Simulation summary

Ca4WSnO8 (P4/mmm) / DFT-r2SCAN / reflectance at 589 nm 7.157 % / refractive index at 589 nm 1.720 / extinction coefficient at 589 nm 0.107 / refractive index at 193 nm 2.287 / extinction coefficient at 193 nm 0.583
β-zinc pyrophosphate (C2/m) / HSE06+BSE / reflectance at 589 nm 8.552 % / refractive index at 589 nm 1.827
Ga4AlN2As3 (R3m), at 10 GPa / DFT-PBEsol / reflectance at 589 nm 28.93 % / refractive index at 589 nm 3.300 / extinction coefficient at 589 nm 0.291 / refractive index at 193 nm 1.498 / extinction coefficient at 193 nm 2.689
Ag2WBr6 (R-3), ε_biax = +1.5% in the (0001) plane, all other strains zero / rev-vdW-DF2 / reflectance at 589 nm 13.33 % / refractive index at 589 nm 2.030 / extinction coefficient at 589 nm 0.434 / refractive index at 193 nm 2.163 / extinction coefficient at 193 nm 1.225
TaAu2Pd (Pmmn), lattice parameters set to TaPt2Pd values / DFT-PBEsol / reflectance at 589 nm 48.55 % / refractive index at 589 nm 3.890 / extinction coefficient at 589 nm 2.516 / refractive index at 193 nm 1.538 / extinction coefficient at 193 nm 2.293
CrSi2 (Fddd), +3.38% shear strain between [010] and [100] / DFT-PBEsol / reflectance at 589 nm 47.84 % / refractive index at 589 nm 4.038 / extinction coefficient at 589 nm 2.364 / refractive index at 193 nm 2.087 / extinction coefficient at 193 nm 3.975; vs expt.: CrSi2 (P6222): refractive index 5.3 (film, optical constants measured by Bost and Mahan)
CePtSi (I41md), at 4.5 GPa / r²SCAN+rVV10 / reflectance at 589 nm 56.31 % / refractive index at 589 nm 2.512 / extinction coefficient at 589 nm 3.266 / refractive index at 193 nm 1.680 / extinction coefficient at 193 nm 2.096
V4GaGe (P4/mmm) / DFT-PBEsol / reflectance at 589 nm 51.85 % / refractive index at 589 nm 3.990 / refractive index at 193 nm 1.659 / extinction coefficient at 193 nm 2.411
TaRu (P4/mmm), +1% biaxial strain in the (100) plane, other dimensions held / DFT-r2SCAN / reflectance at 589 nm 49.55 % / refractive index at 589 nm 4.013 / extinction coefficient at 589 nm 2.586 / refractive index at 193 nm 1.344 / extinction coefficient at 193 nm 3.213
Ag2HgSnS2Se2 (Fmm2) / DFT (LDA) / reflectance at 589 nm 27.40 % / refractive index at 589 nm 2.796 / refractive index at 193 nm 1.953 / extinction coefficient at 193 nm 1.816
Nb7Pb (I4/mmm) / MS2 / reflectance at 589 nm 58.76 % / refractive index at 589 nm 3.004 / extinction coefficient at 589 nm 3.620 / refractive index at 193 nm 1.115 / extinction coefficient at 193 nm 2.724
TaNiGe (P-62m) / DFT-r2SCAN / reflectance at 589 nm 49.83 % / refractive index at 589 nm 4.145 / refractive index at 193 nm 2.370 / extinction coefficient at 193 nm 2.059